| formula | space group | case | theory | remark | mean atomic volume [Å³ per atom] | expt. |
|---|---|---|---|---|---|---|
| Zn8S7Se | P3m1 | - | vdW-DF2 | - | 21.8 | - |
| rock-salt LaSe | Fm-3m | - | PET-OMat-S (machine-learned potential) | - | 28.4 | volume = 27.60 Å³/atom (diffraction) |
| tetragonal Ge | P4_32_12 | - | GGA-PBE | - | 21.6 | volume = 20.45 Å³/atom (diffraction) |
| trigonal RhPt2 | P-3m1 | biaxially strained by +0.75% in the (0001) plane | GGA-PBE | - | 15.2 | - |
| orthorhombic ordered Mg0.5Zn0.5O | Pmma | biaxially strained by +1% in the (100) plane | PBE+D3(BJ) | - | 11.4 | - |
| B3 MgTe | - | - | PET-MAD-S 1.6 (machine-learned potential) | - | 33.7 | MgTe (P63mc): volume = 32.42 Å³/atom (diffraction) |
| Zr2MoRu3Si3 | Amm2 | +1% uniaxial strain along [100] | PET-OMat-S (machine-learned potential) | - | 15.4 | - |
| rhombohedral Hg5S3SeTe | R3m | biaxially strained by -1.5% in the (0001) plane | PBE+D3 | - | 27.9 | - |
| Ti2Mn3O8 | Cmce | - | PBE+U | - | 12.0 | - |
| zinc-blende HfC | F-43m | - | GGA-PBEsol | - | 15.6 | - |
| orthorhombic Tb6Ni2Ga | Immm | - | GGA-PBE | - | 24.8 | - |
| monoclinic Hf3C2N | C2/m | biaxially strained by +0.75% in the (010) plane | PET-OMAD-S (machine-learned potential) | - | 12.1 | - |
| CaAl2Si2-type BaMg2As2 | P-3m1 | - | r²SCAN | - | 27.1 | - |
| Zr4ZnGeC2 | P-6m2 | +2.4% uniaxial strain along [11-20] | SevenNet-0 (machine-learned potential) | - | 17.2 | - |
| rhombohedral Sb5Ga2N7 | R3m | - | PET-OMat-S (machine-learned potential) | doubtful: it relaxed to a cell whose proportions differ from the given one's by over 8% | 19.8 | - |
| trigonal CdZn5S6 | P3m1 | at a pressure of 1 GPa | GGA-PBEsol | - | 19.8 | - |
| half-Heusler TiPtGe | - | +2.4% uniaxial deformation along [001] | LAK | - | 18.1 | - |
| orthorhombic CuF2 | Pbca | +0.5% uniaxial deformation along [100] | rVV10 | - | 11.4 | unstrained CuF2 (P21/c): volume = 11.45 Å³/atom (diffraction) |
| cubic ordered Cd0.75Zn0.25 | Pm-3m | - | SevenNet-l3i5 (machine-learned potential) | - | 20.9 | - |
| trigonal ordered Sc0.5Ga0.5N | P3m1 | - | GGA-PBE | - | 13.2 | - |
| cubic GaAs | - | biaxially strained by +1.5% in the (110) plane | GGA-PBE | - | 24.3 | unstrained GaAs (F-43m): volume = 22.59 Å³/atom (diffraction) |
| NiSi2 | Fm-3m | - | SevenNet-0 (machine-learned potential) | - | 13.4 | volume = 13.17 Å³/atom (diffraction) |
| InAlP2 | P-4m2 | - | PET-MAD-S 1.6 (machine-learned potential) | - | 23.0 | - |
| orthorhombic PdNiSi2 | Pmn2_1 | - | GGA-PBE | - | 13.8 | - |
| orthorhombic Ti3W2VN6 | Amm2 | at a pressure of 6 GPa | GGA-PBE | - | 9.5 | - |
| tetragonal ordered Sn0.125Ge0.125Si0.75 | P-42m | +0.75% uniaxial deformation along [110] | GGA-PBE | - | 22.6 | - |
| trigonal PbVCO | P3m1 | - | MACE-MPA-0 (machine-learned potential) | - | 18.3 | - |
| MgScAlO4 | R3m | +1.5% biaxial strain in the (0001) plane | GGA-PBE | - | 11.2 | - |
| C15 CaIr2 | Fd-3m | - | vdW-DF-cx | - | 17.7 | - |
| Sn5GePb4 | Imm2 | - | GGA-PBE | - | 38.8 | - |
| beta-GaN | - | - | LDA | - | 11.5 | GaN (P63mc): volume = 11.52 Å³/atom (diffraction) |
| orthorhombic Si2GeO6 | C222 | biaxially strained by +1% in the (001) plane | GGA-PBE | - | 15.0 | - |